r2SCAN meta-GGA predicts that Lu2RuIn [P4/mmm] has an average volume per atom of 22 Å3/atom. r2SCAN meta-GGA predicts that CLu₂Sn MAX phase has an average volume per atom of 21 Å3/atom. r²SCAN+rVV10 gives rhombohedral LiPb [No. 166] an average volume per atom of 22 Å3/atom. Experimentally, LiPb (Pm-3m) has a volume of 21.84 Å³/atom (diffraction). r2SCAN meta-GGA gives rhombohedral F₁₅Hf₃Na₄ [No. 148] (remark: the magnetic order is undecided) a maximum local magnetic moment of 0.12 μB, a saturation magnetization of 0.04 T and an absolute DOS spin polarization at E_F of 100 %. r²SCAN, averaged at 300 K gives monoclinic Ca₃Si₄Sr₅ [No. 6] a mean hole effective mass m_h* of 0.93 m₀. r2SCAN meta-GGA predicts that rhombohedral BLiPd₂ [No. 160] has a density of 7.31 g/cc, a cohesive energy of the solid of 4.15 eV per atom and a total density of states (TDOS) at E_F of 0.438 per eV per atom. r2SCAN meta-GGA gives half-Heusler PdSbSc [No. 216] (temperature: 300) a four-phonon contribution to the total scattering rate of heat-carrying phonons at 300 K (BTE, r2SCAN) of 6 %, a Λ_50 at 300 K (phonon BTE, r2SCAN) of 61.0 nm and a lattice thermal conductivity enhancement on isotopic purification at 300 K (r2SCAN) of 3.1 %. r2SCAN meta-GGA predicts that cubic CdNNi₃ [No. 221] has a net spin moment of 0.0 μ_B/atom. r2SCAN meta-GGA gives tetragonal BaNa₂S₄Sn [No. 122] an average volume per atom of 26 Å3/atom. rev-vdW-DF2 predicts that cubic H₄KNa₃ [No. 221] has an average volume per atom of 16 Å3/atom. r2SCAN meta-GGA gives LiLuMgN2 [P2/m] a high-frequency dielectric constant ε_∞ (r2SCAN) of 5.98. r²SCAN+D4 predicts that tetragonal SbTeTh [No. 129] has a net spin moment of 0.0 μ_B/atom. AMSET (r²SCAN's bands fitted to HSE06's, with spin-orbit coupling) predicts that α-GeMg₂O₄ (temperature: 300, bands: hse06, carriers: electrons, doping: 19) has a thermoelectric power from AMSET for 10¹⁹ electrons/cm³ at 300 K of -157 μV/K. HSE06 hybrid DFT gives monoclinic O₁₃Rb₂Ti₆ [No. 12] (remark: without LO-TO splitting) an ω_max(Γ) of 975 cm^-1. r2SCAN meta-GGA gives cubic CRh₃Y (110) [No. 221] a γ_surf of 2.0 J m-2. r2SCAN meta-GGA predicts that Th2GeAs [P4/mmm] has an average volume per atom of 28 Å3/atom. r2SCAN meta-GGA predicts that SrPdH2F [P4/mmm] has a ΔH_f of -1.3 eV per atom. r2SCAN meta-GGA gives rhombohedral Ag₄EuSb₂ [No. 166] a maximum local magnetic moment of 6.86 μB, a saturation magnetization of 0.51 T, an absolute DOS spin polarization at E_F of 45 % and an energy gain of the FM state over the most stable alternative spin configuration of 7 meV per magnetic atom. Measurements on it find a saturation moment per atom of 0.9857 μB (trigonal CaCu4P2-type, single crystal, in a saturating field, 2 K, VSM magnetisation). r2SCAN meta-GGA predicts that orthorhombic LiSi [No. 63] has a net spin moment of 0.0 μ_B/atom. perturbation theory (r²SCAN) predicts that LuAgSe2 [P212121] (temperature: 300, bands: hse06, carriers: electrons, doping: 19) has an ion-clamped dielectric constant passed to AMSET of 7.9. r2SCAN meta-GGA gives monoclinic BeBr₅LiPd [No. 6] a high-frequency dielectric constant ε_∞ of 4.06. DFT (PBEsol) predicts that triclinic B₂O₁₂W₃ [No. 1] has a net spin moment of 0.0 μ_B/atom. r²SCAN+rVV10 predicts that trigonal Br₆CaCd₂ [No. 162] has a density of 4.59 g/cc, a decomposition energy ΔE_d (compound minus competing phases) of 10 meV per atom and a cohesive energy of the solid of 2.98 eV per atom. r²SCAN+rVV10 predicts that rhombohedral KPd₂Te₃ [No. 166] has a density of 6.02 g/cc, a decomposition energy ΔE_d (compound minus competing phases) of 6 meV per atom and a cohesive energy of the solid of 3.48 eV per atom.